{"formula": "AlZnPS", "sg": "R3m", "xc": "HSE06+D3", "net magnetic moment μ [μ_B/atom]": 0.00}
{"formula": "InRbO2", "sg": "I-42d", "xc": "r2SCAN+rVV10", "volume [A^3/atom]": 18.7}
{"formula": "ordered Mg0.75Hg0.25Se0.75S0.25", "sg": "R3m", "xc": "G0W0@r2SCAN (with r2SCAN's spin-orbit coupling added)", "computed minimum direct band gap (G0W0+SOC) [eV]": 2.93, "lowest direct bandgap relative to the fundamental bandgap (one-shot GW with spin-orbit interaction) [eV]": 0.00}
{"formula": "Mo3B4", "sg": "Immm", "xc": "r2SCAN meta-GGA", "volume [A^3/atom]": 9.6}
{"formula": "InGd3O6", "sg": "R-3", "xc": "r2SCAN meta-GGA", "formation energy from the elements [eV per atom]": -3.26}
{"formula": "Pt6YO8", "sg": "Pm-3", "xc": "r2SCAN meta-GGA", "shear modulus G [GPa]": 59, "E-modulus [GPa]": 161}
{"formula": "ThRh3", "sg": "Pm-3m", "xc": "r2SCAN meta-GGA", "volume [A^3/atom]": 17.3, "expt.": "volume 18.17 Å³/atom (diffraction)"}
{"formula": "type-II clathrate Na2CsSi17", "xc": "r2SCAN meta-GGA", "crystal density [g/cm3]": 2.71, "decomposition energy ΔE_d (compound minus competing phases) [meV/atom]": -19, "cohesive energy [eV per atom]": 4.16, "N(E_F) [per eV per atom]": 0.26}
{"formula": "VCu2CsTe4", "sg": "Pma2", "xc": "r2SCAN meta-GGA", "crystal density [g/cm3]": 4.78, "decomposition energy ΔE_d (compound minus competing phases) [meV/atom]": 23, "cohesive energy [eV per atom]": 3.31}
{"formula": "ordered AlSb0.5P0.5", "sg": "P-4m2", "xc": "r2SCAN+rVV10", "volume [A^3/atom]": 24.4}
{"formula": "ordered GeTe0.25Se0.75", "sg": "R3m", "xc": "r2SCAN+rVV10", "crystal density [g/cm3]": 5.56, "decomposition energy ΔE_d (compound minus competing phases) [meV/atom]": 65, "cohesive energy [eV per atom]": 3.49}
{"formula": "Sn6SiO8", "sg": "F-43m", "xc": "HSE06 hybrid DFT", "volume [A^3/atom]": 18.6, "expt.": "Sn6SiO8 (P63mc): volume 18.77 Å³/atom (diffraction)"}
{"formula": "GaSr3Te4", "sg": "R-3m", "case": "Te vacancy", "xc": "the study of a defect (r2SCAN, against HSE06's band edges)", "defect formation energy E_f (E_F at midgap, most favorable chemical potentials) [eV]": 1.92}
{"formula": "CsHfW2Si6N12", "sg": "P-62m", "xc": "r2SCAN meta-GGA", "net magnetic moment μ [μ_B/atom]": 0.00}
{"formula": "SrPd5Sn3", "sg": "Cmcm", "xc": "r2SCAN+rVV10", "bulk modulus B [GPa]": 101}
{"formula": "Be12GeSi8B3C9N3", "sg": "P63cm", "xc": "HSE06 with spin-orbit coupling", "computed band gap [eV]": 2.14}
{"formula": "Al2ZnGeN4", "sg": "I-4", "xc": "HSE06 hybrid DFT", "computed smallest direct band-gap energy E_g,dir [eV]": 4.10}
{"formula": "delafossite CuYO2", "sg": "R-3m", "xc": "r2SCAN, over all directions", "electron band mass [m₀]": 0.72}
{"formula": "Hf2CeON3", "sg": "Pnma", "xc": "r2SCAN meta-GGA", "formation energy from the elements [eV per atom]": -2.27}
{"formula": "ordered Mg0.75Zn0.25Te", "sg": "Pmn2_1", "case": "Sb-on-Te substitution", "xc": "r2SCAN, against HSE06's band edges", "donor CTL below the CB minimum [eV]": 2.45, "acceptor transition level of the dopant relative to the valence-band maximum [eV]": 0.96, "depth of the defect's deepest level from the nearer band edge [eV]": 0.96}
{"formula": "ordered Sc0.125Al0.875N (0 0 1)", "sg": "Cm", "xc": "r2SCAN+rVV10", "remark": "from the mean of two faces 1.8 eV apart; about 0.4 eV more on a face of like energy", "semi-local DFT electron affinity (EA) [eV]": 0.96, "semilocal ionisation potential IP = E_vac − E_V [eV]": 5.59}
{"formula": "PbGaF5", "sg": "P212121", "xc": "r2SCAN meta-GGA", "ion-clamped dielectric constant (r²SCAN)": 2.80}
{"formula": "Ga9Li7S16", "sg": "P1", "xc": "r2SCAN+rVV10", "formation energy from the elements [eV per atom]": -1.08}
{"formula": "BeGe2B2O8", "sg": "I4_1/acd", "xc": "HSE06 hybrid DFT", "computed band gap [eV]": 6.35}
{"formula": "hexagonal Sm2O3", "sg": "P-3m1", "xc": "r2SCAN meta-GGA", "remark": "4f moments left out", "net magnetic moment μ [μ_B/atom]": 0.00}
{"formula": "SnCaTe2", "sg": "R-3m", "xc": "r2SCAN meta-GGA", "formation energy from the elements [eV per atom]": -1.04}
{"formula": "SrO2", "sg": "I4/mmm", "xc": "r2SCAN+rVV10", "decomposition energy ΔE_d (compound minus competing phases) [meV/atom]": -112}
{"formula": "TiCo2Si", "sg": "Fm-3m", "xc": "r2SCAN meta-GGA", "net magnetic moment μ [μ_B/atom]": 0.50, "expt.": "saturation moment per atom 0.4725 μB (polycrystal, 2 K, SQUID-VSM saturation magnetization)"}
{"formula": "Fe15Cu5Al9", "sg": "Cmmm", "xc": "r2SCAN meta-GGA", "volume [A^3/atom]": 12.3}
{"formula": "Na2Ca9Sn3O4", "sg": "Cmmm", "xc": "r2SCAN+rVV10", "bulk modulus B [GPa]": 58}
{"formula": "V2TiN3", "sg": "C2/m", "xc": "r2SCAN meta-GGA", "crystal density [g/cm3]": 5.77, "decomposition energy ΔE_d (compound minus competing phases) [meV/atom]": 55, "cohesive energy [eV per atom]": 6.23, "N(E_F) [per eV per atom]": 0.26}
{"formula": "Dy4Ca6As6S3", "sg": "C2/m", "xc": "r2SCAN meta-GGA", "shear modulus G [GPa]": 37, "E-modulus [GPa]": 90}